Computed values

Calculations on monoclinic AgCaSe4SrY in P2/m, monoclinic (biaxial ε_∥ = +0.8%, (001) plane) with r2SCAN meta-GGA (remark: without LO-TO splitting) yield a maximum zone-center phonon frequency (no LO-TO splitting) of 225 1/cm.
Calculations on ZnO in F-43m (+2.25% shear strain between [001] and [110]) with GGA-PBEsol (remark: without LO-TO splitting) yield a maximum zone-center phonon frequency (no LO-TO splitting) of 386 1/cm. In experiments on unstrained ZnO (P63mc), the highest zone-centre phonon is 551.7 cm⁻¹ (single crystal, 10 K, inelastic neutron scattering).
Calculations on Ba2LaTaO6 in R-3 (-3% biaxial strain in the (0001) plane, other dimensions held) with r2SCAN meta-GGA (remark: without LO-TO splitting) yield a maximum zone-center phonon frequency (no LO-TO splitting) of 846 1/cm.
With r2SCAN meta-GGA, we obtain for cubic rubidium magnesium chloride (RbMgCl3) in Pm-3m, cubic (+1% biaxial strain parallel to (110), zero out-of-plane strain) (remark: without LO-TO splitting) a maximum zone-center phonon frequency (no LO-TO splitting) of 256 1/cm.
Calculations on orthorhombic IrCu3Al2 intermetallic in Cmmm, orthorhombic with GGA-PBEsol (remark: without LO-TO splitting) yield a maximum zone-center phonon frequency (no LO-TO splitting) of 356 1/cm.
With HSE06 hybrid DFT, we obtain for trigonal yttrium copper arsenide (YCu3As2) in P-3m1, trigonal (remark: without LO-TO splitting) a maximum zone-center phonon frequency (no LO-TO splitting) of 202 1/cm.
Calculations on hexagonal scandium copper silicide (ScCuSi) in P6_3/mmc, hexagonal (biaxial ε_∥ = -1.6%, (0001) plane) with r2SCAN meta-GGA (remark: without LO-TO splitting) yield a maximum zone-center phonon frequency (no LO-TO splitting) of 385 1/cm.
With r2SCAN meta-GGA, we obtain for orthorhombic GeO2 in Ama2, orthorhombic (remark: without LO-TO splitting) a maximum zone-center phonon frequency (no LO-TO splitting) of 958 1/cm. In the lab, GeO2 (rutile, P42/mnm) shows a highest zone-centre phonon of 870 cm⁻¹ (B2g Raman).
Calculations on tetragonal La3Ni2Au intermetallic in P4/mmm, tetragonal with BEEF-vdW (remark: without LO-TO splitting) yield a maximum zone-center phonon frequency (no LO-TO splitting) of 117 1/cm.
With r2SCAN meta-GGA, we obtain for tetragonal copper magnesium aluminum sulfide (CuMg2AlS4) in I-4, tetragonal (remark: without LO-TO splitting) a maximum zone-center phonon frequency (no LO-TO splitting) of 438 1/cm.
Calculations on zinc-blende AsGa with PBEsol+D3 (remark: without LO-TO splitting) yield a maximum zone-center phonon frequency (no LO-TO splitting) of 273 1/cm. Measurements on it find a highest zone-centre phonon of 268.2 cm⁻¹ (far-infrared ellipsometry).
Calculations on Al2AsSb in R3m (-1% uniaxial strain along [11-20]) with r2SCAN meta-GGA (remark: without LO-TO splitting) yield a maximum zone-center phonon frequency (no LO-TO splitting) of 362 1/cm.